We ran DFT-LDA on zircon-type YVO4 and found that its calculated smallest direct gap is 2.960 eV. Experiment gives it a band gap of 3.8 eV (zircon, single crystal, optical absorption and reflectance). We ran HSEsol on intermetallic BaPt3 (R-3m, No. 166) (remark: doubtful) and found that its average Fermi velocity is 7.989 10⁵ m/s. We ran HISS on Rh2Ni4In2BC (I4/mmm, No. 139) and found that its mean atomic volume is 12.0 Å³/atom. When intermetallic ZrAgAl2 (P4/mmm, No. 123) is calculated with DFT (PBEsol), the elastic constant C13 is 83.38 GPa, the elastic constant C33 is 169.3 GPa, the elastic constant C44 is 79.85 GPa, the intraband plasma frequency ω_p (isotropic average) is 4.693 eV, the in-plane Drude plasma frequency is 4.290 eV and the Drude plasma energy ħω_p along the c axis is 5.409 eV. When CaMg2NBi (P4/mmm, No. 123) is calculated with PET-OMAD-S (machine-learned potential) (remark: doubtful: the cell and its end members may not have kept one structure), the formation energy referenced to the Pm-3m phases of Ca3NBi and Mg3NBi is 10.79 meV/atom. When tetragonal PbTiO3 (P4mm, No. 99) is calculated with DFT-LDA (remark: doubtful: it relaxed to a cell whose proportions differ from the given one's by over 8%), the mean atomic volume is 12.1 Å³/atom. As measured, it has a volume of 12.68 Å³/atom (298 K, diffraction). We ran r2SCAN meta-GGA on MgCd2S3 (Immm) and found that its heat of formation is -1.02 eV per atom. We ran rVV10 on Ba4Cl3FAt4 (I-42m, No. 121) and found that its lowest q = 0 optical phonon frequency ν_opt (minus sign if imaginary) is 29.32 cm^-1. When ordered Al0.5Ga0.5PO4 (C2, No. 5) is calculated with GAM, the static ε_r is 4.4. We ran GAM on the tin indium oxide Sn3InO (Pm-3m, No. 221) (remark: without LO-TO splitting) and found that its highest Γ-point phonon frequency is 112 cm^-1. When LaLuCu2O2Se2 (P4mm, No. 99) (biaxially strained by +1% in the (100) plane) is calculated with r2SCAN+D4 (remark: without LO-TO splitting), the highest Γ-point phonon frequency is 497 cm^-1. When In2Se3 (Cm) is calculated with DFT-LDA, the calculated band gap E_g is 0.48 eV. Experiment gives In2Se3 (phase not stated) a band gap of 1.25 eV (298 K).